Simulation summary

According to MACE-MPA-0 (machine-learned potential), InMg₅ (space group R32) has a volume of 22.9 Å³/atom. In experiments on LiPb (R-3m), the volume is 22.21 Å³/atom (diffraction). According to DFT-PBEsol, LiPb (space group Fd3̄m) has a volume of 24.6 Å³/atom. Measurements on CoTa2O6 (P42/mnm) find a volume of 11.43 Å³/atom (diffraction). At the DFT-PBEsol level, cobalt tantalate (space group C2/m) shows a volume of 12.0 Å³/atom. At the DFT-PBE level, HfNb₂O₈W (space group C2/m) shows a volume of 12.1 Å³/atom. Measurements on unstrained CoGa (Pm-3m) find a volume of 11.98 Å³/atom (diffraction). According to DFT-PBEsol, beta-CoGa (biaxial ε_∥ = +3%, (110) plane) has a volume of 12.0 Å³/atom. According to DFT-r2SCAN, Hf₃NbO₈ (space group P2/m) has a volume of 12.3 Å³/atom. In the lab, CaZn2P2 (P-3m1) shows a volume of 19.31 Å³/atom (diffraction). At the PET-MAD-S 1.6 (machine-learned potential) level, CaZn2P2 (space group P-3m1) shows a volume of 19.0 Å³/atom. At the PET-OMat-S (machine-learned potential) level, S₅TaV (space group I4mm) shows a volume of 32.1 Å³/atom. At the DFT-r2SCAN level, Ir₅Ru (space group C2/m) (uniaxial strain ∥ [001]: -1.2%) shows a volume of 14.0 Å³/atom. At the PET-OMAD-S (machine-learned potential) level, CNbTa (space group P3m1) shows a volume of 13.7 Å³/atom. In experiments on unstrained PbTiO3 (P4mm), the volume is 12.63 Å³/atom (diffraction). At the DFT-PBE level, tetragonal PbTiO3 (space group P4mm) (+1% biaxial strain in the (001) plane) shows a volume of 14.0 Å³/atom. According to PBE+D3(BJ), Ga₂STe (space group P6̄m2) (biaxial ε_∥ = -0.75%, (0001) plane) has a volume of 25.4 Å³/atom.